{"formula": "wurtzite CSi", "xc": "PBE", "m_h* (harmonic average over directions) [m_0]": 0.726, "measured": "CSi (α, P63mc): hole mass 1 m_e (weighted average)"}
{"formula": "Te2W", "case": "2D sheet, uniaxial strain ε_yy = -0.8%, y in-plane and ⊥ shortest lattice vector", "xc": "HSE06@PBE", "remark": "doubtful: the step to a band edge, which was taken from another method's bands, may not hold here", "calculated minimum vertical band gap [eV]": 1.839}
{"formula": "PbGeO2", "sg": "Cmc21", "xc": "HSE06@PBE", "calculated minimum vertical band gap [eV]": 2.566}
{"formula": "Ba2NbO6Pb", "sg": "No. 123", "case": "at 2.5 GPa", "xc": "PBEsol", "volume per atom [Å³/atom]": 15.0}
{"formula": "N5Sc3Y2", "sg": "No. 12", "case": "biaxial ε_∥ = +1%, (100) plane", "xc": "PBEsol", "calculated band-gap energy [eV]": 0.00}
{"formula": "V4Zn5", "sg": "I4/mmm", "case": "-1.6% biaxial strain in the (001) plane", "xc": "WC", "DOS within ~0.2 eV of E_F [states/eV per atom]": 0.715}
{"formula": "ordered Mg0.25Zn0.75S", "sg": "No. 156", "xc": "HSE06@PBE", "calculated minimum vertical band gap [eV]": 3.292, "measured": "Mg0.25Zn0.75S (alloy, P63mc): band gap 3.95 eV (film, 300 K, optical transmission)"}
{"formula": "SrSnSi2", "sg": "P4/mmm", "case": "at 0.5 GPa", "xc": "revPBE", "DOS within ~0.2 eV of E_F [states/eV per atom]": 0.444}
{"formula": "Mo3N4Nb", "sg": "No. 10", "xc": "PBEsol", "calculated band-gap energy [eV]": 0.00}
{"formula": "ordered PbSn2S0.5Se2.5", "sg": "No. 8", "xc": "r²SCAN", "remark": "doubtful: the gap is so narrow that the bands may be inverted", "m_h* (harmonic average over directions) [m_0]": 0.127}
{"formula": "wurtzite MgTe", "xc": "PBE", "remark": "doubtful", "volume per atom [Å³/atom]": 34.5, "measured": "volume 33.00 Å³/atom (diffraction)"}
{"formula": "B4CaCdH16", "sg": "No. 35", "xc": "PBEsol", "calculated density [g/cm3]": 1.601, "average distance from each atom to its closest neighbor [Å]": 1.316, "unit-cell edge length a [Å]": 8.726, "b-axis length [Å]": 8.897, "cell parameter along the c axis [Å]": 5.662, "mean distance between the calcium site and the 12 closest atoms [Å]": 2.427}
{"formula": "CuInNi", "sg": "No. 156", "xc": "SevenNet-0 (machine-learned potential)", "B_0 [GPa]": 122}
{"formula": "AgMo3", "sg": "No. 223", "xc": "PET-OMat-S (machine-learned potential)", "B_0 [GPa]": 209}
{"formula": "NbO5Ta", "sg": "No. 10", "case": "biaxial ε_∥ = +2.4%, (001) plane", "xc": "r²SCAN", "remark": "doubtful", "m_h* (harmonic average over directions) [m_0]": 5.115}
{"formula": "L12 Al3Li", "case": "+4.5% shear deformation between [001] and [110]", "xc": "PBE", "remark": "without LO-TO splitting", "highest phonon wavenumber at q = 0 (without LO–TO splitting) [cm-1]": 389}